Au2AgCu (P4/mmm) by r2SCAN => volume 16 A^3/atom
sphalerite-type CdTe by r2SCAN => volume 35 A^3/atom; vs experimental value: volume 34.01 Å³/atom (diffraction)
Ge3As4 (P-43m) by PBEsol => volume 23 A^3/atom
AuRaOF (P4/nmm, tetragonal) by LDA => formation enthalpy -1.9 eV atom⁻¹
ZrWS2Se2 (P3m1, trigonal), +1.6% biaxial strain in the (0001) plane by BEEF-vdW => density of states within about 0.2 eV of the Fermi energy 0.315 states/eV per atom, strain energy Es 6.495 meV per atom, mean in-plane stress (negative in compression) 2.780 GPa
SnHfGe2O8 (Imm2, orthorhombic) by PET-MAD-S 1.6 (machine-learned potential) => incompressibility 217 GPa
InPt5 (P-62m, hexagonal) by r2SCAN => a 4.877 Å, cell length c 4.655 Å, density 18.88 g/cm^3, nearest-neighbor distance averaged over all atoms 2.792 Å
rutile GeO2 (P42/mnm), -0.8% uniaxial strain along [001] by HSE06 => computed minimum direct band gap 3.786 eV; vs experimental value: unstrained GeO2 (rutile, P42/mnm): band gap 4.68 eV (10 K, optical absorption)
ZnRbAs (P63/mmc, hexagonal), on the lattice of KZnAs by PBEsol (remark: without LO-TO splitting) => maximum zone-center phonon frequency (no LO-TO splitting) 247 1/cm
Ta3Nb3As3Sb2P (C2), -2.25% biaxial strain in the (001) plane by BEEF-vdW => volume 18 A^3/atom
In2NaRbSi2 (P4mm, tetragonal) by BEEF-vdW => density of states within about 0.2 eV of the Fermi energy 0.195 states/eV per atom
RhZrTa4 (P4/mmm, tetragonal) by r2SCAN+SOC => computed bandgap 0.0 eV
AlGaAs2 (Pmm2, orthorhombic) by PET-OMat-S (machine-learned potential) => volume 24 A^3/atom
Ti2CuSb3 (P-4m2, tetragonal) by PBEsol+DMFT => largest long-lived d-shell local moment in the paramagnetic state 0.256 μB, maximum short-time (τ = 0) d-shell moment 1.667 μB, quasi-particle mass in units of the bare band mass 1.218
chalcopyrite InCuTe2 by PBEsol (remark: without LO-TO splitting) => maximum zone-center phonon frequency (no LO-TO splitting) 180 1/cm
ε-Ti2N (P42/mnm, tetragonal), -3% biaxial strain in the (110) plane, other dimensions held by LDA => computed bandgap 0.0 eV
SnCu (R-3m) by r2SCAN => volume 19 A^3/atom; vs experimental value: SnCu (P63/mmc): volume 19.33 Å³/atom (diffraction)
Hg2Zn3MgO6 (Pm, monoclinic) by r2SCAN (remark: doubtful) => mh* (harmonic average over directions) 1.138 m_e
Pd8NbHf3 (Immm, orthorhombic) by PET-MAD-S 1.6 (machine-learned potential) => incompressibility 165 GPa
GaPtRh2 (P4/mmm, tetragonal), on the lattice of Rh2PtSn by HSE06 => minimum optical phonon frequency ω_min at the Γ point (imaginary modes negative) 87.10 1/cm
TiBaAs2O8 (C2/m, monoclinic) by r2SCAN => volume 15 A^3/atom
BaSrCa2I8 (Immm) by r2SCAN => average high-frequency dielectric constant 3.273, direction-averaged n(0) 1.809
antiperovskite SnY3C by HISS => volume 23 A^3/atom
CdZn3S3Se (R3m) by TASK => mh* (harmonic average over directions) 0.506 m_e
CaSe2 (C2/m, monoclinic) by PBEsol => density 3.820 g/cm^3, nearest-neighbor distance averaged over all atoms 2.596 Å, a 6.988 Å, b 5.056 Å, cell length c 5.290 Å, ∠(a, c) of the conventional cell 112.9 degrees
Cd2Au2YMg (P-3m1, trigonal), +1% biaxial strain in the (0001) plane by HSE12 => volume 22 A^3/atom
ZnBeS2 (Cm, monoclinic) by WC (remark: doubtful: it includes the strain energy of another functional's geometry) => formation enthalpy -1.0 eV atom⁻¹
KAuO2 (Cmcm), -1.5% biaxial strain in the (001) plane by r2SCAN => longest O–X distance (X = first-shell neighbor) 2.010 Å, relative change in the (001) interplanar spacing 0.432 %
V3S2 (I4/mmm, tetragonal) by HSE06 => density of states within about 0.2 eV of the Fermi energy 0.601 states/eV per atom
Al5InPAs5 (Pmm2, orthorhombic), at 2 GPa by r2SCAN => longest P–X distance (X = first-shell neighbor) 2.522 Å, volume strain εV -2.485 %
Li2RaPbSe4 (I-42m) by r2SCAN+SOC => computed bandgap 1.1 eV
LiScPd2 (P4/mmm) by PBEsol => volume 15 A^3/atom